First-principles data

When CdSiN$_{2}$ (R3m) is calculated with PBE, the unit-cell edge length a is 3.169 Å, the c-axis lattice parameter is 17.31 Å, the ρ is 5.575 g/cm3, the avg. NN distance r$_{NN}$ is 1.846 Å, the minimum first-shell distance around N is 1.636 Å and the largest N–ligand distance in the first coordination shell is 1.940 Å. We ran CHGNet 0.3.0 (machine-learned potential) on thiospinel FeNi$_{2}$S$_{4}$ (+1.5% (111) biaxial strain, out-of-plane dimension fixed) and found that its energy relative to the unstrained structure is 4.204 meV atom⁻¹ and its mean in-plane stress σ$_{∥}$ (positive = tensile) is 2.274 GPa. We ran PBEsol on AlNbO4 (Pbcn) (+1.2% biaxial strain in the (001) plane) and found that its effective mass of electrons is 1.01 m_0. We ran PBEsol+SOC on a sheet of GaTe and found that its in-plane ⟨Y$_{2D}$⟩ is 57.81 N/m. We ran r2SCAN on BaCaZr$_{2}$O$_{6}$ (Fm-3m) and found that its ρ is 5.255 g/cm3, its avg. NN distance r$_{NN}$ is 2.253 Å, its unit-cell edge length a is 8.321 Å and its ⟨d⟩ from the Zr site to its 6 NNs is 2.080 Å. We ran PET-MAD-S 1.6+D3(BJ) (machine-learned potential) on BST50 (BaSrTi$_{2}$O$_{6}$) (P4mm) (-1.6% (001) biaxial strain) and found that its energy relative to the unstrained structure is 6.871 meV atom⁻¹ and its mean in-plane stress σ$_{∥}$ (positive = tensile) is -5.684 GPa. When Pt (Fm-3m) is measured, the plasma energy is 5.15 eV (Drude fit by eye to infrared optical constants). When Pt (Fm-3m) is calculated with revTPSS, the density of states within about 0.2 eV of the Fermi energy is 1.751 states/eV per atom, the average Fermi velocity is 4.366 10⁵ m/s, the polarization-averaged intraband plasma energy is 8.865 eV and the (ρλ)_avg over directions is 3.516 10⁻¹⁶ Ω m². When Ti$_{2}$NbVO$_{8}$ (Pmmm) is calculated with PBEsol, the magnetization M is 0.13 μ_B/atom. When Sc$_{4}$GaN$_{5}$ (R-3m) is calculated with PBEsol, the average volume per atom is 10.8 Å^3/atom. We ran PBEsol on Sn$_{2}$SiGeO$_{8}$ (P1) (+1.6% (010) biaxial strain, out-of-plane dimension fixed) and found that its avg. NN distance r$_{NN}$ is 1.783 Å, its minimum first-shell distance around Ge is 1.748 Å and its largest Ge–ligand distance in the first coordination shell is 1.751 Å. When Mg$_{4}$SeTe$_{3}$ (P3m1) (+1.5% (0001) biaxial strain) is calculated with HSE06@PBE, the theoretical VBM–CBM gap is 2.72 eV. We ran PBE on a sheet of CuSnO$_{2}$ (+1% uniaxial strain along the shortest lattice vector) (remark: doubtful) and found that its density of states within about 0.2 eV of the Fermi energy is 0.227 states/eV per atom. We ran r2SCAN on La$_{2}$FeAlO$_{6}$ (P4/mmm) (remark: doubtful) and found that its magnetization M is 0.25 μ_B/atom. When the indium gallium aluminum nitride InGaAl2N4 (P-42m, tetragonal) is calculated with PBE0@PBE, the theoretical VBM–CBM gap is 3.72 eV. In experiments on In0.5Ga1.5O3 (alloy, monoclinic beta-Ga2O3 type (dominant), C2/m), the band gap is 4.55 eV (film). We ran PBE+D3(BJ) on InGa3O6 (R3) and found that its theoretical direct gap E$_{g}$,dir is 2.266 eV. When In2TeS (R-3m) (at 1 GPa) is calculated with PBEsol, the volume change is -1.676 %. We ran PET-MAD-S 1.6 (machine-learned potential) on In$_{6}$GaTe$_{6}$Se (R3m) (-1% (0001) biaxial strain) and found that its average volume per atom is 28.7 Å^3/atom. We ran r2SCAN on Cd$_{2}$ZnN$_{2}$ (I4/mmm) and found that its density of states within about 0.2 eV of the Fermi energy is 0.079 states/eV per atom. We ran PET-MAD-S 1.6+D3(BJ) (machine-learned potential) on AlBN$_{2}$ (P-4m2) and found that its lowest optical-branch frequency at the BZ center (negative for an imaginary mode) is 448.3 cm^-1. When Rb3Sr (Pm-3m) is calculated with optB88-vdW, the incompressibility is 4 GPa. We ran PBE+D3 on AlGaN2 (P4/mmm) (-0.5% uniaxial strain along [110]) and found that its energy relative to the unstrained structure is 0.206 meV atom⁻¹ and its uniaxial stress (tension positive) is -1.450 GPa. In the lab, Ba3Mn2O8 (R-3m) shows a volume of 15.53 Å³/atom (295 K, diffraction). When Ba3Mn2O8 (R-3m) is calculated with SevenNet-l3i5 (machine-learned potential), the average volume per atom is 16.3 Å^3/atom. We ran r2SCAN on Ti3V2Si3 (P63/mcm) (+3% biaxial strain in the (10-10) plane, other dimensions held) and found that its avg. NN distance r$_{NN}$ is 2.563 Å, its minimum first-shell distance around Ti is 2.559 Å and its largest Ti–ligand distance in the first coordination shell is 3.260 Å. We ran PBE on Zn$_{3}$Ga$_{2}$O$_{6}$ (R3m) (-1% (0001) biaxial strain) and found that its energy relative to the unstrained structure is 2.270 meV atom⁻¹ and its mean in-plane stress σ$_{∥}$ (positive = tensile) is -2.957 GPa. We ran r2SCAN on Ni$_{2}$AgSn (Fm-3m) and found that its lowest optical-branch frequency at the BZ center (negative for an imaginary mode) is 145.2 cm^-1. When Ni$_{3}$Zn$_{3}$Ge$_{2}$ (Pmm2) (shear strain of +2.25% between the [001] and [010] directions) is calculated with r2SCAN, the theoretical VBM–CBM gap is 0.00 eV. In the lab, MgTe (zincblende, F-43m) at ambient pressure shows a band gap of 3.4 eV (direct, low temperature). When MgTe (F-43m) (at 3 GPa) is calculated with PBE, the theoretical direct gap E$_{g}$,dir is 2.669 eV. When MgCd$_{2}$ZnSe$_{4}$ (I-4) (+2.4% (001) biaxial strain) is calculated with HSE06@PBE, the theoretical direct gap E$_{g}$,dir is 1.779 eV. We ran RPBE on TaWC (P3m1) (on the lattice of TaNbC) and found that its density of states within about 0.2 eV of the Fermi energy is 0.374 states/eV per atom and its average Fermi velocity is 6.186 10⁵ m/s. When AgO$_{4}$I (I-42m) (+1% (001) biaxial strain) is calculated with HSE06, the theoretical direct gap E$_{g}$,dir is 2.313 eV. We ran PBE on RbAgBrI (R3m) and found that its effective mass of electrons is 0.28 m_0. When delafossite CuRhO$_{2}$ (R-3m) (-1.5% (0001) biaxial strain) is calculated with SevenNet-0 (machine-learned potential), the energy relative to the unstrained structure is 3.382 meV atom⁻¹ and the mean in-plane stress σ$_{∥}$ (positive = tensile) is -2.993 GPa.